Computed values

[r2SCAN] Hf₃GeC (Cmcm): enthalpy of formation = -0.9 eV/atom
[r2SCAN] BaAg₃Al₅ (100) surface (Cmcm): work function = 3.9 eV
[r²SCAN+rVV10] RbNaS (P4/nmm): ρ = 2.86 g/cc, decomposition energy ΔEd (compound minus competing phases) = -48 meV per atom, cohesive energy per atom = 2.98 eV/atom
[r2SCAN] Sc2Fe3Al (R-3m): volume per atom = 15 A^3/atom
[Slack's formula on r²SCAN's elastic constants] CuMg₂GaSe₄ (I4̄2m): phonon thermal conductivity at T = 300 K (Slack model) = 2.0 W m⁻¹ K⁻¹
[r2SCAN] Sc₃Ru₂Au (P4/mmm): ρ = 8.58 g/cc, decomposition energy ΔEd (compound minus competing phases) = -18 meV per atom, cohesive energy per atom = 5.43 eV/atom, electronic DOS g(EF) = 0.39 per eV per atom
[r2SCAN] Sc₂RuIn (Fm3̄m): r.m.s. velocity on the Fermi surface = 5.27 10⁵ m/s, ħω_p,a = 4.50 eV, unscreened plasma frequency along b = 4.50 eV, plasma frequency ωp along c = 4.50 eV
[r²SCAN+rVV10] HgSbAs (R3m): ħω_p,a = 2.37 eV, unscreened plasma frequency along b = 2.37 eV, plasma frequency ωp along c = 2.85 eV, maximum directional plasma frequency ωp,max = 2.85 eV
[rev-vdW-DF2] Ca₂Ga₂SeS₄ (P3̄m1): volume per atom = 23 A^3/atom
[PBEsol, with HSE06's band energies] beta-InSe: relative contribution of acoustic phonons to the resistivity for conduction electrons, to the nearest 5 per cent = 5 %, electron momentum relaxation time = 84 fs, electron mobility μe along the most favorable axis, from full electron–phonon matrix elements = 1600 cm²/Vs, absolute value of the Seebeck coefficient S at n = 10¹⁸ cm⁻³ (n-type, same model) = 210 μV/K, m*_DOS (electrons, HSE06 bands) = 0.12 m_0, electron mobility perpendicular to the c axis = 900 cm²/Vs
[the Bethe-Salpeter equation (on r²SCAN's bands)] ThO₂ (Fm3̄m), gap: HSE06: BSE binding energy of the lowest singlet exciton = 0.633 eV, E(first bright exciton) − E(S1) = 184 meV, energy of the first non-dark singlet exciton relative to the lowest singlet = 184 meV, total oscillator strength f_tot of the first bright exciton = 1.34 per nm³, oscillator strength of the first bright exciton along its strongest polarization direction = 1.3 per nm³, exciton singlet–triplet splitting = 235.0 meV
[r²SCAN, at 300 K with vibrations] BaZnO2 (P3121): mean atomic volume at T = 300 K (r²SCAN, lattice vibrations included) = 16.99 A^3/atom [measured: volume = 17.00 Å³/atom (diffraction)]
[r2SCAN] HfPtAl (P6̄2m): calculated energy band gap = 0.0 eV
[r²SCAN+rVV10] tetragonal BiOCl: a-axis lattice thermal conductivity at 300 K (r2SCAN, phonon BTE) = 5.30 W m⁻¹ K⁻¹, lattice thermal conductivity along the b axis at 300 K (BTE, r2SCAN) = 5.30 W m⁻¹ K⁻¹, phonon thermal conductivity along the c axis at 300 K from r2SCAN Boltzmann transport calculations = 1.41 W m⁻¹ K⁻¹, Λ50 at 300 K (phonon BTE, r2SCAN) = 13.2 nm, isotropic average of the lattice thermal conductivity tensor at 300 K without isotopic disorder (phonon Boltzmann equation, r2SCAN meta-GGA) = 4.04 W m⁻¹ K⁻¹, 4ph share of heat-carrying phonon scattering at T = 300 K in vdW-corrected r2SCAN = 9.3 % [measured: thermal conductivity = 1.2 W/(m K) (polycrystal, in the basal plane, 295 K)]
[r2SCAN] GaAlSb₂ (P4̄m2): interband spacing to the next-higher band at the electron band edge = 0.92 eV, minimum splitting between the top two valence bands near the VBM = 0.00 eV, smallest principal effective mass of holes = 0.34 m_0, effective hole mass mh* along the direction of largest mass = 0.34 m_0, splitting between the spin-up and spin-down valence band maxima = 0.00 eV, VB1–VB2 splitting at the VBM = 0.00 eV
[Boltzmann equation in r²SCAN+U] NiO (Fm-3m) (remark: without scattering by spins): ratio of κph along the most conductive direction to that along the least conductive (300 K, Boltzmann equation, r²SCAN+U) = 1.00, lattice thermal conductivity along the least conductive direction at 300 K (BTE, r2SCAN+U) = 41.94 W m⁻¹ K⁻¹, orientation-averaged phonon thermal conductivity at T = 300 K from r²SCAN+U Boltzmann transport calculations = 41.94 W m⁻¹ K⁻¹ [measured: thermal conductivity = 45 W/(m K) (298 K)]